Computed values

Crystal & Symmetry & Case & Functional & Remark & Result & measured \\
\hline
Fm-3m LiCl(100) on Fm-3m LaN(100) & - & - & r2SCAN+rVV10 with HSE06 band edges & - & band offset VBM(LiCl) − VBM(LaN) -3.21 eV; band offset CBM(LiCl) − CBM(LaN) 4.04 eV & - \\
film of Fm-3m Cs2ZrCl6(100) on Fm-3m Cs2TeCl6(100), coincidence cell 3 & - & - & r2SCAN+rVV10 & - & W_sep 0.545 J/m²; minimum distance across the interface d_min 3.67 Å; interface dipole barrier -0.125 eV & - \\
amorphous Al0.7Si0.3N1.1 on GaN & - & - & r²SCAN & a learned potential made the glass & gate insulator density ρ_ins 2.84 g cm⁻³; ε_inf (insulator) 4.03 & - \\
In0.9375Al0.0625As0.3125P0.6875/CdS0.9375Se0.0625 on InP(110) & - & - & HSE06+SOC & - & band offset VBM(In0.9375Al0.0625As0.3125P0.6875) − VBM(CdS0.9375Se0.0625) 1.03 eV; theoretical band gap E_g of In0.9375Al0.0625As0.3125P0.6875 1.17 eV; theoretical band gap E_g of CdS0.9375Se0.0625 2.03 eV & - \\
film of Cmcm YGe(010) on R3m BaTiO3(11-20) & - & - & r2SCAN+rVV10 & - & minimum distance across the interface d_min 2.10 Å; interface dipole barrier -1.00 eV & - \\
film of P42/mnm MgH2(100) on Pm-3m BaSnO3(100) & - & - & r2SCAN+rVV10 & - & W_sep 1.47 J/m²; minimum distance across the interface d_min 1.82 Å; interface dipole barrier 0.993 eV & - \\
amorphous SiO2/HfO2 gate stack with 75% Pa–25% Ta oxide dipole layer & - & - & r²SCAN & a learned potential made the glass & thickness added by the inserted layer 3.32 Å; energy per cation relative to the crystalline oxide 0.231 eV & - \\
film of R-3m Sb2Te3(0001) on I-42d CaGeN2(110) & - & - & r2SCAN+rVV10 with HSE06 band edges & - & band offset VBM(Sb2Te3) − VBM(CaGeN2) 0.536 eV; band offset CBM(Sb2Te3) − CBM(CaGeN2) -3.26 eV & - \\
Cd(0001) on LiTaO3(10−10) (lithium niobate structure) & - & - & r2SCAN+rVV10 & this method failed a lab check: a work of adhesion's change between two substrates & W_sep 0.330 J/m²; adhesion energy W_ad (capped at twice the metal's surface energy) 0.331 J/m²; contact angle (CA) 106 ° & - \\
film of Fm-3m TiC(100) on Pm-3m RbHgF3(100) & - & - & r2SCAN+rVV10 & this method failed a lab check: work of separation & W_sep 1.97 J/m² & - \\
film of Fm-3m Au(111) on R-3m NaYS2(0001) & - & - & r2SCAN+rVV10 & this method failed a lab check: work of separation & W_sep 0.503 J/m² & - \\
film of Pnma GdAlO3(001) on Pnma YFeO3(100), coincidence cell 2 & - & - & r2SCAN+rVV10 with HSE06 band edges & 4f levels left out & band offset VBM(GdAlO3) − VBM(YFeO3) -0.805 eV; band offset CBM(GdAlO3) − CBM(YFeO3) 2.40 eV & - \\
V2B3 & Cmcm & - & r²SCAN & - & volume 8.2 Å³ per atom & volume 8.41 Å³/atom (diffraction) \\
amorphous BeTiO3 on GaN & - & - & r2SCAN with hybrid band edges & a learned potential made the glass; this method failed a lab check: barrier for electrons & ΔE_c (BeTiO3 relative to GaN) 0.910 eV & - \\
film of Fm-3m Ag(111) on Pca21 HfO2(210) & - & - & r2SCAN+rVV10 & this method failed a lab check: work of separation & W_sep 0.891 J/m² & - \\
film of Fm-3m Pt(111) on Fm-3m LaSb(100) & - & - & r2SCAN+rVV10 & - & W_sep 2.72 J/m²; minimum distance across the interface d_min 2.67 Å; contact potential difference Φ(Pt) − Φ(LaSb) 1.98 eV & - \\
film of Fm-3m NaCl(100) on Cmcm CsCuO(010) & - & - & r2SCAN+rVV10 with HSE06 band edges & - & band offset VBM(NaCl) − VBM(CsCuO) -3.45 eV; band offset CBM(NaCl) − CBM(CsCuO) 1.05 eV & - \\
Hf3MgN & Pm-3m & (221)-oriented surface & r²SCAN & - & surface energy per unit area 1.98 J/m² & - \\
film of Fm-3m LiBr(100) on P42/nmc Zn3P2(001) & - & - & r2SCAN+rVV10 & - & W_sep 0.375 J/m²; minimum distance across the interface d_min 2.55 Å; interface dipole barrier -1.22 eV & - \\
film of Fm-3m CdF2(111) on R-3m RbHoS2(11-20) & - & - & r2SCAN+rVV10 with HSE06 band edges & 4f levels left out & band offset VBM(CdF2) − VBM(RbHoS2) -4.03 eV; band offset CBM(CdF2) − CBM(RbHoS2) -1.96 eV & - \\
film of Fm-3m SrO(100) on R-3m Sr3V2O8(01-12) & - & - & r2SCAN+rVV10 with HSE06 band edges & - & band offset VBM(SrO) − VBM(Sr3V2O8) 1.82 eV; band offset CBM(SrO) − CBM(Sr3V2O8) 1.36 eV & - \\
film of P42/mbc SeO2(100) on P-3m1 Tm2O2S(0001) & - & - & r2SCAN+rVV10 with HSE06 band edges & 4f levels left out & band offset VBM(SeO2) − VBM(Tm2O2S) -2.02 eV; band offset CBM(SeO2) − CBM(Tm2O2S) -1.13 eV & - \\
film of P6/mmm ScB2(10-11) on P63/mmc WB2(0001) & - & - & r2SCAN+rVV10 & - & W_sep 4.07 J/m²; minimum distance across the interface d_min 2.13 Å; contact potential difference Φ(ScB2) − Φ(WB2) -1.09 eV & - \\
film of Fm-3m BaSe(100) on Fm-3m PbTe(100) & - & - & r2SCAN+rVV10 with HSE06 band edges & - & band offset VBM(BaSe) − VBM(PbTe) -1.24 eV; band offset CBM(BaSe) − CBM(PbTe) 1.05 eV & - \\